Computed values

crystal  symmetry  case  theory  remark  top zone-centre optical mode [cm-1]  experimental value
wurtzite AsGa  -  -  PET-OMat-S (machine-learned potential)  without LO-TO splitting  252  AsGa (P63mc): highest zone-centre phonon = 267 cm⁻¹ (nanostructure, Raman scattering at room temperature)
orthorhombic B8MoTaZr2  Pmmm  -  PET-OMat-S (machine-learned potential)  without LO-TO splitting  773  -
Co8GeSi7  R3  -  GFN1-xTB (tight binding)  without LO-TO splitting  410  -
rock salt NZr  Fm-3m  uniaxial strain ε = -0.8% along [001]  PBE  without LO-TO splitting  498  -
trigonal CdPb2SeTe2  P3m1  -  PET-MAD-S 1.6 (machine-learned potential)  without LO-TO splitting  146  -
tetragonal ordered Sn0.1Si0.4Ge0.5  I-4m2  (001) plane strained biaxially by -3.6%  GFN1-xTB (tight binding)  without LO-TO splitting  365  -
KLaHfPbO6  F-43m  -  MACE-MPA-0 (machine-learned potential)  without LO-TO splitting  774  -
Si9Ge3N16  P1  -  PBE  without LO-TO splitting  993  -
Al2PAs  R3m  -  MACE-MPA-0 (machine-learned potential)  without LO-TO splitting  396  -
orthorhombic Ni2PdPt  Pmmm  -  EAM (force field)  without LO-TO splitting  255  -
WC-type CMo  -  shear strain of +0.75% between the [1-100] and [11-20] directions  PBE  without LO-TO splitting  592  -
SiGe7  P-43m  +1% biaxial strain in the (110) plane  PBEsol  without LO-TO splitting  376  -